First-principles data

At the PBEsol level, the (001) surface plane of monoclinic Ag3Al in C2/c (film 7.0 angstroms in thickness) shows a work function of 4.71 eV.
At the r2SCAN level, Al substituting for As in LaPtAs in P63/mmc (1 in 12) shows a density of states within about 0.4 eV of the Fermi level of 0.308 states/eV per atom.
At the rev-vdW-DF2 level, the (110) surface of HfNb2Mo8 in C2/m (9.3 Å film) shows a work function of 4.08 eV.
At the LDA level, Mn2ZnGa in Fm-3m shows a density of states within about 0.2 eV of the Fermi level of 1.058 states/eV per atom, a mean Fermi velocity of 2.390 10⁵ m/s, a spin polarisation near the Fermi level of -29.27 % and a largest spin moment on one atom of 2.575 μB.
According to r2SCAN+D3(BJ)-ATM, monoclinic ThZr2O6 in C2/m (remark: doubtful) has a hole mass (harmonic mean over directions) of 1.286 m_e.
At the PBEsol level, the (001) surface plane of orthorhombic BaCuGa2 in Cmcm (film 14.2 angstroms in thickness) shows a work function of 3.36 eV.
At the TM level, the (110) surface plane of tetragonal IrRh2Pt in P4/mmm (film 3.8 angstroms in thickness) shows a density of states within about 0.2 eV of the Fermi level of 1.941 states/eV per atom.
According to r2SCAN+rVV10, the (100) surface plane of tetragonal Ni6SnSe2 in I4mm (film 3.6 angstroms in thickness) has a work function of 4.61 eV.
At the PBEsol level, tetragonal Fe2Co3Pt5 in P4/mmm shows a transverse speed of sound in a polycrystal of 2.719 km/s and an elastic Debye temperature of 382.6 K.
At the PBEsol level, the (010) surface plane of orthorhombic MnFe3Co in Imm2 (film 7.0 angstroms in thickness) (remark: doubtful) shows a surface energy of 3.44 J/m².
At the r2SCAN level, the point defect Zn_Cr (site 1 of 2) in rhombohedral MnCr2TiSe6 in R3 (1 of 6 replaced) shows a substitution energy of 1.12 eV.
According to HSE06, tetragonal HoPd2Si2 in I4/mmm has a net moment of 0.81 μB per atom.
According to HSE06, the neutral point defect Va_Cr (next to 4 Cr and 4 V) in orthorhombic VCr3 in Cmcm (V-rich environment, 32 atoms per supercell) (remark: doubtful: it includes the strain energy of another functional's geometry) has a defect formation energy of 3.55 eV.
At the SevenNet-0 (machine-learned potential) level, trigonal Pd2NiTe6 in P-31m shows an elastic constant C11 of 67.97 GPa, an elastic constant C12 of 52.81 GPa, an elastic constant C13 of 37.39 GPa, an elastic constant C33 of 43.11 GPa and an elastic constant C44 of 0.12 GPa.
At the MACE-MPA-0 (machine-learned potential) level, La2Ti2O7 in C2/m shows a volume of 16.9 Å³ per atom. Experimentally, La2Ti2O7 (P21) has a volume of 12.65 Å³/atom (diffraction).
At the r2SCAN level, orthorhombic YB in Cmcm shows a density of states within about 0.4 eV of the Fermi level of 0.630 states/eV per atom.
At the BEEF-vdW level, the (100) surface of MnAu3 in I4/mmm (6.0 Å film) shows a net moment of 1.08 μB per atom.
According to PBEsol, a sheet of AsSeCl has an electron affinity of 4.63 eV.
At the HISS level, the (10-10) surface plane of hexagonal MgLaPd in P-62m (film 19.8 angstroms in thickness) (remark: doubtful: it includes the strain energy of another functional's geometry) shows a surface energy of 1.02 J/m².
At the MACE-MPA-0 (machine-learned potential) level, cubic Ba2DySbS6 in Fm-3m shows a Poisson's ratio (Hill average) of 0.301, a longitudinal speed of sound in a polycrystal of 4.739 km/s, a transverse speed of sound in a polycrystal of 2.528 km/s and an elastic Debye temperature of 280.9 K.
At the HSE06 level, the (010) surface of YScFe2CGe2 in Cm (7.7 Å film) shows a net moment of 0.60 μB per atom.
At the PBEsol level, In5Ga3 in Fmmm shows a volume of 22.8 Å³ per atom.
According to HSE03, the (10-10) surface plane of hexagonal Mg2FeGa3 in P63/mmc (film 4.5 angstroms in thickness) (remark: doubtful: it includes the strain energy of another functional's geometry) has a surface energy of 0.66 J/m².
At the MACE-MPA-0 (machine-learned potential) level, tetragonal AgAlO2 in I-42d shows an energy of formation of -2.02 eV per atom.